Computed values

Compound, Space group, Theory, Isotropic shear modulus [GPa], Orientation-averaged Young's modulus [GPa], Aggregate Poisson's ratio, Elastic stiffness c11 [GPa], Elastic stiffness c12 [GPa], Elastic stiffness c13 [GPa], experimental value
tetragonal barium molybdate, -, r²SCAN0, 27.2, 71.8, 0.318, 102, 58.1, 46.1, -
gadolinium calcium oxyborate, Cm, DFT-PBE, 41.8, 110, 0.311, 158, 61.2, 73.0, -
LaCOB, Cm, vdW-DF2, 39.9, 105, 0.311, 149, 59.5, 73.7, -
perovskite calcium tin oxide, -, SCAN, 89.9, 229, 0.272, 311, 104, 125, "shear modulus = 89.3 GPa (powder, ultrasonic interferometry)"
SrGeO3, Pm-3m, DFT (LDA), 138, 337, 0.218, 349, 124, 124, -
indium vanadate-III, -, vdW-DF3-opt2, 41.5, 106, 0.279, 200, 63.3, 72.0, -
omega-tungsten diboride, -, DFT-PBEsol, 235, 573, 0.218, 616, 156, 199, -
C15 ZrCr2, -, vdW-DF2, 45.7, 125, 0.373, 220, 137, 137, -
yttrium nickel borocarbide, I4/mmm, r²SCAN+rVV10, 82.9, 218, 0.317, 306, 150, 147, "C11 = 284 GPa (single crystal, 300 K, ultrasonic time of flight), C12 = 157 GPa (300 K, ultrasound), C13 = 125 GPa (300 K, ultrasound)"
CABB double perovskite, -, r²SCAN0, 9.52, 25.3, 0.327, 41.2, 16.0, 16.0, "Young's modulus = 22.6 GPa, C11 = 44.52 GPa (single crystal, inelastic X-ray scattering), C12 = 19.4 GPa (single crystal, 293 K, Brillouin light scattering)"
Pb5Ge3O11, P3, optB88-vdW, 22.6, 57.0, 0.260, 68.5, 26.0, 19.3, "shear modulus = 23.82 GPa (trigonal, single crystal, 298 K, Hill average of single-crystal constants, adiabatic, ultrasonic pulse), Poisson's ratio = 0.249 (trigonal, single crystal, 298 K, Hill average of single-crystal constants, adiabatic, ultrasonic pulse), C11 = 67.8 GPa (298 K, ultrasonic pulse superposition), C12 = 25.7 GPa (298 K, ultrasonic), C13 = 17.9 GPa (298 K, ultrasonic pulse superposition)"
tetragonal WSi2, I4/mmm, DFT-PBE, 190, 442, 0.164, 420, 116, 93.4, "shear modulus = 204 GPa, Young's modulus = 467.9 GPa, Poisson's ratio = 0.15 (single crystal, ultrasonic pulse echo at room temperature), C11 = 442.8 GPa, C12 = 121.7 GPa, C13 = 81 GPa"
β′-MgAg, -, AM05, 31.1, 81.4, 0.309, 88.1, 62.3, 62.3, "C11 = 84 GPa (B2, single crystal, 298 K), C12 = 57.65 GPa (beta', single crystal, 200 K)"
rock-salt calcium selenide, Fm-3m, revPBE+D3, 36.7, 89.5, 0.219, 130, 14.6, 14.6, -
wurtzite CdSe, P63mc, DFT (LDA), 15.9, 43.7, 0.374, 79.9, 49.6, 42.2, "shear modulus = 15.3 GPa, Young's modulus = 42 GPa, Poisson's ratio = 0.38 (polycrystal, 295 K, from pulse-echo speeds of sound), C11 = 70.46 GPa (hexagonal, single crystal, 298 K), C12 = 45.2 GPa (hexagonal, single crystal, constant electric field), C13 = 39.3 GPa (single crystal, 298 K)"
cubic perovskite KTO, -, AM05, 128, 317, 0.236, 447, 76.5, 76.5, "shear modulus = 124 GPa, Young's modulus = 316 GPa, Poisson's ratio = 0.27, C11 = 393.6 GPa, C12 = 102.7 GPa (cubic perovskite, single crystal, Brillouin scattering)"